Cu3SbSe4 (I-42m), -1% uniaxial strain along [001]
functional: OFR2
cell volume per atom: 22.2 Å³ per atom
experiment: unstrained Cu3SbSe4 (I-42m): volume = 22.59 Å³/atom (diffraction)

ordered Hf0.2Zr0.8N (I4/mmm, #139), (001) in-plane biaxial strain of -1.2%
functional: PBEsol
cell volume per atom: 11.5 Å³ per atom

SmNiSi (I4_1md, #109)
functional: HISS
cell volume per atom: 18.7 Å³ per atom

La2Ni2O7 (Fd-3m, #227)
functional: PET-MAD-S 1.6 (machine-learned potential)
cell volume per atom: 12.1 Å³ per atom

ordered In0.5Al0.5Cl3 (C2, #5)
functional: rev-vdW-DF2
cell volume per atom: 24.3 Å³ per atom

Ta5Ag (C2/m)
functional: r2SCAN
cell volume per atom: 17.9 Å³ per atom

ScPb2NbO6 (P4/mmm, #123)
functional: PET-OMat-S (machine-learned potential)
cell volume per atom: 13.9 Å³ per atom

Rb2InGaAs2O (Cm, #8), pressure: 3 GPa
functional: PET-OMAD-S+D3(BJ) (machine-learned potential)
cell volume per atom: 22.3 Å³ per atom